We ran r2SCAN+rVV10 on Sn3Se5 (P-3m1) and found that its calculated band gap is 0.00 eV. When K₃ZrSeBrF₄ (No. 107) is calculated with r2SCAN, the bulk modulus is 25 GPa. We ran r2SCAN+rVV10 on CrPoI (No. 12) and found that its shear modulus is 14 GPa and its Young's modulus is 35 GPa. When PdGeAs₂ (No. 9) is calculated with r2SCAN+rVV10, the formation energy is -0.24 eV/atom. We ran r2SCAN on TiSnSi (No. 164) and found that its volume is 19.7 Å³/atom. We ran r2SCAN+rVV10 on Ag₅PO₄ (No. 2) and found that its volume is 14.1 Å³/atom. We ran r2SCAN on CsFeMoO₅ (No. 36) and found that its magnetic moment is 0.00 μB/atom. We ran r2SCAN on ordered Hg₀.₅Zn₀.₅Se (No. 72) and found that its volume is 25.6 Å³/atom. We ran r2SCAN+rVV10 on Y₂MnBBi (No. 63) and found that its formation energy is -0.60 eV/atom. We ran r2SCAN on V₄CoC₄ (No. 139) and found that its magnetic moment is 0.16 μB/atom. We ran r2SCAN+rVV10 on GeMoO₅ (No. 14) and found that its calculated least direct gap is 2.74 eV. We ran r2SCAN on Sr₃Nb₂CS₄ (No. 15) and found that its formation energy is -1.78 eV/atom. We ran r2SCAN+U+rVV10 on CuFe(CO3)2 (P-1) and found that its calculated least direct gap is 0.72 eV. When the (11-22) surface of ErNi4B (P6/mmm) (no spin) is calculated with r2SCAN, the surface energy is 2.19 J/m2. We ran r2SCAN+U on MnVO₄ (No. 15) and found that its largest atomic moment is 3.33 μB, its magnetisation is 0.00 T and its lead of parallel spins over the best other order is -2 meV per magnetic atom. When Co₂GaB (No. 187) is calculated with r2SCAN, the density is 8.10 g/cm³, the cohesive energy is 4.68 eV/atom and the states at Fermi level is 0.498 per eV per atom. When BeAlO(PO4) (Pnma) is calculated with HSE06, the calculated band gap is 8.05 eV. We ran r2SCAN on InZr₃N₅ (No. 6) and found that its formation energy is -1.28 eV/atom. When Sr₃VSb₃ (No. 12) is calculated with r2SCAN, the volume is 35.6 Å³/atom. When cubic barium dichloride is calculated with r2SCAN, the magnetic moment is 0.00 μB/atom. We ran r2SCAN+U on rubidium ferrite (No. 4) and found that its magnetisation with spins free to turn is 0.00 T and its net moment per magnetic atom with spins free to turn is 0.00 μB. We ran r2SCAN+rVV10 on TlFeTe₂ (No. 119) and found that its largest atomic moment is 3.35 μB, its magnetisation is 0.00 T and its lead of parallel spins over the best other order is -376 meV per magnetic atom. When YBiO (P4/nmm) is calculated with r2SCAN+rVV10, the magnetic moment is 0.00 μB/atom. We ran r2SCAN+U+rVV10 on CrO3 (Ama2) and found that its volume is 13.7 Å³/atom. In the lab, it shows a volume of 14.71 Å³/atom (diffraction).